HSE06 predicts that Al5PAs4 in Imm2, no. 44 has a computed bandgap of 2.10 eV. LDA predicts that Sr4Au4InAg3 in P1, no. 1 has a DOS within ~0.4 eV of E_F of 0.458 states/eV per atom. r²SCAN predicts that LaLiO2 in R-3m, no. 166 has a mass density of 4.133 g/cm³, an average nearest-neighbor distance of 1.946 Å, a length of lattice vector a of 3.768 Å, a c-axis length of 17.44 Å and a mean distance d_avg of the 2 nearest atoms from the Li site of 1.778 Å. DD-RSH-CAM gives lanthanum oxytelluride (La2O2Te) in I4/mmm, no. 139 (uniaxial [110] strain of +0.75%) a computed bandgap of 2.90 eV. PBEsol predicts that V2Mn3Al in P4/mmm has an enthalpy of formation of -0.30 eV atom⁻¹. HSE06 predicts that strontium thioaluminate (SrAl2S4) in I422, no. 97 ((110) in-plane biaxial strain of +1.6%) (remark: without LO-TO splitting) has a highest optical phonon frequency at Γ of 509 cm⁻¹. MS-PBEl gives BaSr3H4N4 in Imm2, no. 44 an enthalpy of formation of -0.60 eV atom⁻¹. PBEsol gives InAl3SbAs3 in Pm, no. 6 (using the InGa3SbAs3 cell parameters) a lowest optical phonon frequency at Γ (imaginary shown as negative) of 44.39 cm⁻¹. r²SCAN gives CaTe in F-43m (at 1.5 GPa) an enthalpy per atom referenced to the NiAs-type polymorph of 344.4 meV per atom. HISS predicts that B2 MnPd ((110) in-plane biaxial strain of +2%) (remark: not the ground state) has a computed bandgap of 0.00 eV. Experiment gives unstrained MnPd (P4/mmm) a band gap of 0 eV (metallic, no gap). HSE06 gives ScIrGa2 in Cmcm (at 1.5 GPa) (remark: without LO-TO splitting) a highest optical phonon frequency at Γ of 235 cm⁻¹. rVV10 gives Zr2S2SeTe in P3m1, no. 156 a V/N of 25.7 Å3/atom. HSE06 predicts that SrPd2As2 in I4/mmm, no. 139 (remark: doubtful: it includes the strain energy of another functional's geometry) has an enthalpy of formation of -0.92 eV atom⁻¹. PET-OMat-S (machine-learned potential) predicts that Ca3La2 in R-3m, no. 166 has a Voigt–Reuss–Hill shear modulus of 9.13 GPa, a polycrystalline Young's modulus (Hill) of 23.80 GPa, an elastic constant C11 of 38.44 GPa, an elastic constant C12 of 14.46 GPa, an elastic constant C13 of 8.48 GPa and an elastic constant C33 of 41.76 GPa. AM05 gives NbWPd2 in Pmmm, no. 47 a DOS within ~0.2 eV of E_F of 0.706 states/eV per atom. WC gives MnAu3S4 in I-42m, no. 121 a magnetic moment of 0.26 μB per atom. PET-MAD-S 1.6 (machine-learned potential) gives La2ZnGa in Pmm2, no. 25 an enthalpy of formation of -0.49 eV atom⁻¹. r²SCAN gives Ga3AlPSb3 in Cm, no. 8 (+2% equibiaxial strain in (010), other strain components zero) (remark: without LO-TO splitting) a highest optical phonon frequency at Γ of 362 cm⁻¹. r²SCAN predicts that AgZrZn2 in Amm2, no. 38 (using the MgZrZn2 cell parameters) has a DOS within ~0.2 eV of E_F of 0.635 states/eV per atom, a ⟨v_F⟩ of 3.599 10⁵ m/s, an unscreened plasma energy averaged over polarisation directions of 3.726 eV and a mean ρ_0 × λ over crystal directions of 15.54 10⁻¹⁶ Ω m². r2SCAN+SOC predicts that Li2AuSi in F-43m, no. 216 has a DOS within ~0.2 eV of E_F of 0.242 states/eV per atom and a ⟨v_F⟩ of 9.672 10⁵ m/s. r2SCAN+D3(BJ) gives orthorhombic mercury monoxide ((001) in-plane biaxial strain of -1%) a V/N of 16.1 Å3/atom. In experiments on unstrained HgO (Pnma), the volume is 16.07 Å³/atom (diffraction). HSE12 gives Sr2PdCuN in P4/mmm (remark: doubtful) a computed direct band gap of 0.983 eV. r²SCAN gives Li2CdSiSe4 in I-4, no. 82 an enthalpy of formation of -0.97 eV atom⁻¹. PET-OMAD-S (machine-learned potential) predicts that MgCdHgS3 in P-4m2, no. 115 has a V/N of 24.1 Å3/atom.